DFT results

Crystal & Symmetry & Case & experimental value & Method & Remark & Result \\
\hline
BiBa$_{3}$NaO$_{6}$ & R$\bar{3}$c, rhombohedral & +2% [1$\bar{1}$00] uniaxial strain & - & DFT-LDA & - & calculated direct band gap 2.204 eV \\
Mg$_{2}$SrCO & P3m1, trigonal & -2.4% isotropic strain within the (10$\bar{1}$0) plane & - & PBE+D3 & - & frequency of the lowest Γ-point optical mode (negative values denote imaginary frequencies) 134.3 1/cm \\
ZrHfO$_{4}$ & Pc, monoclinic & +2% isotropic strain within the (010) plane & - & DFT (PBEsol) & - & unit cell dimension a 5.128 Å; lattice parameter b 5.158 Å; unit-cell parameter c 5.148 Å; ρ$_{calc}$ 8.139 g/cc; average nearest-neighbour interatomic distance 2.080 Å; minimum distance from Hf to its nearest neighbors 2.048 Å \\
InYO$_{3}$ & R32, rhombohedral & - & InYO3 (P63cm): band gap = 3.8 eV (powder, diffuse reflectance edge) & DFT (PBEsol) & - & calculated bandgap energy 2.43 eV \\
Ni$_{4}$CoSi$_{10}$ & I4/mmm, tetragonal & +1% isotropic strain within the (001) plane & - & DFT (PBEsol) & - & electronic density of states near the Fermi level (within about 0.4 eV) 0.247 states/eV per atom; elastic strain energy 1.138 meV atom⁻¹; avg. in-plane stress (+ = tension) 1.749 GPa \\
AlGaInP$_{3}$ & P3m1, trigonal & +2% isotropic strain within the (0001) plane & - & GFN1-xTB (tight binding) & - & volume per atom 23.7 Å³ per atom \\
HfIn$_{2}$CdO$_{4}$ & P$\bar{3}$m1, trigonal & - & - & PBE+D3(BJ) & doubtful & DOS at E$_{F}$ 0.204 states/eV per atom \\
Hf$_{2}$Mg$_{3}$O$_{7}$ & Cmc2$_{1}$, orthorhombic & - & - & r2SCAN meta-GGA & - & E$_{f}$ -3.38 eV per atom \\
Zr$_{3}$HfS$_{8}$ & Amm2, orthorhombic & - & - & DFT (PBEsol) & - & ρ$_{calc}$ 4.920 g/cc; average nearest-neighbour interatomic distance 2.529 Å; unit cell dimension a 4.360 Å; lattice parameter b 8.712 Å; unit-cell parameter c 12.60 Å; mean radius of the first coordination shell around the sulfur site 2.800 Å \\
TaTiHf$_{2}$O$_{8}$ & P2, monoclinic & - & - & r2SCAN meta-GGA & - & maximum atom-resolved spin moment 0.837 Bohr magnetons \\
RuLaBa$_{2}$O$_{6}$ & C2/m, monoclinic & under an applied pressure of 5 GPa & - & WC & - & magnetic moment per atom 0.30 Bohr magnetons per atom \\
Pb$_{2}$ScAsO$_{6}$ & P4/mmm, tetragonal & - & - & MACE-MPA-0 (machine-learned potential) & - & bulk modulus B$_{0}$ 136 GPa \\
GaRhEu & Pnma, orthorhombic & - & - & PBE+U & - & maximum atom-resolved spin moment 6.730 Bohr magnetons \\
Al$_{4}$PAs$_{3}$ & Amm2, orthorhombic & - & - & SevenNet-0 (machine-learned potential) & - & Debye temperature from elastic constants 390.3 K \\
AuSbSSe & R3m, rhombohedral & - & - & MACE-MPA-0 (machine-learned potential) & - & bulk modulus B$_{0}$ 38 GPa \\
Ti$_{2}$ZrBa$_{3}$O$_{9}$ & Cmm2, orthorhombic & - & - & DFT (PBEsol) & - & E$_{f}$ -3.31 eV per atom \\
HgS & P6$_{3}$mc, hexagonal & -1.5% isotropic strain within the (10$\bar{1}$0) plane & unstrained HgS (F-43m): volume = 25.05 Å³/atom (diffraction) & SevenNet-l3i5+D3(BJ) (machine-learned potential) & - & volume per atom 25.8 Å³ per atom \\
ZnAu$_{5}$Pt$_{6}$ & P$\bar{6}$m2, hexagonal & -0.8% isotropic strain within the (10$\bar{1}$0) plane & - & DFT (PBEsol) & - & electronic density of states near the Fermi level (within about 0.4 eV) 0.535 states/eV per atom; elastic strain energy 2.075 meV atom⁻¹; avg. in-plane stress (+ = tension) -2.713 GPa \\
ZrTiPb$_{2}$O$_{6}$ & P4/mmm, tetragonal & - & PbZr0.5Ti0.5O3 (alloy): shear modulus = 30 GPa (ceramic, sample possibly porous) & SevenNet-l3i5 (machine-learned potential) & - & shear modulus (VRH average) 78.18 GPa; polycrystalline Young's modulus (Hill) 202.2 GPa; stiffness matrix element C11 268.9 GPa; stiffness matrix element C12 126.0 GPa; stiffness matrix element C13 99.25 GPa; stiffness matrix element C33 279.1 GPa \\
NaMnO2 & P-1 & +1% uniaxial strain along [001] & - & HSE03 & - & calculated bandgap energy 3.73 eV \\
SnGe3Si2N8 & Pm & +0.75% uniaxial strain along [100] & - & MACE-MPA-0 (machine-learned potential) & - & elastic strain energy 0.280 meV atom⁻¹; uniaxial tensile stress (negative in compression) 1.026 GPa \\
CaCl2-type CaBr$_{2}$ & Pnnm, orthorhombic & - & - & GLLB-SC & - & calculated bandgap energy 8.24 eV \\
In$_{2}$PAs & P3m1, trigonal & - & - & DFT (PBE) & - & volume per atom 28.0 Å³ per atom \\
ilmenite BiAgO$_{3}$ & - & - & - & DFT (PBE) & doubtful & electronic density of states near the Fermi level (within about 0.2 eV) 0.230 states/eV per atom \\
cubic perovskite FeSrO$_{3}$ & Pm$\bar{3}$m, cubic & ferromagnetic configuration & FeSrO3 (cubic perovskite, Pm-3m): ordered moment = 2.7 μB (for Fe, 77 K, stoichiometric, helical order) & DFT (PBEsol) & - & electronic density of states near the Fermi level (within about 0.4 eV) 0.244 states/eV per atom; spin polarisation in the vicinity of the Fermi level -29.00 %; maximum atom-resolved spin moment 2.810 Bohr magnetons \\
Mg$_{3}$CdS$_{4}$ & P4mm, tetragonal & - & - & rev-vdW-DF2 & - & E$_{f}$ -0.91 eV per atom \\
AlRuSc$_{2}$O$_{6}$ & P4/mmm, tetragonal & - & - & SevenNet-l3i5 (machine-learned potential) & without LO-TO splitting & top zone-centre optical mode 956 1/cm \\
Ta$_{2}$ZrN$_{3}$ & C2/m, monoclinic & -0.75% [001] uniaxial strain & - & DFT (PBE) & - & unit cell dimension a 13.79 Å; lattice parameter b 3.181 Å; unit-cell parameter c 6.268 Å; ρ$_{calc}$ 12.28 g/cc; average nearest-neighbour interatomic distance 2.201 Å; minimum distance from Ta to its nearest neighbors 2.164 Å \\
CdI2-type HfS$_{2}$ & - & +1% isotropic strain within the (0001) plane & - & PBE+D3(BJ) & - & elastic strain energy 2.114 meV atom⁻¹; avg. in-plane stress (+ = tension) 1.646 GPa \\
In2O3 & Pbcn & - & In2O3 (Ia-3): band gap = 2.7 eV & r2SCAN+rVV10 & - & calculated bandgap energy 1.60 eV \\
AlTi$_{4}$N$_{3}$ MAX phase & - & +3% isotropic strain within the (0001) plane & - & PET-OMAD-S+D3(BJ) (machine-learned potential) & - & elastic strain energy 21.64 meV atom⁻¹; avg. in-plane stress (+ = tension) 10.27 GPa \\
Al5InN6 & C2/m & - & - & PET-OMat-S (machine-learned potential) & - & volume per atom 9.3 Å³ per atom \\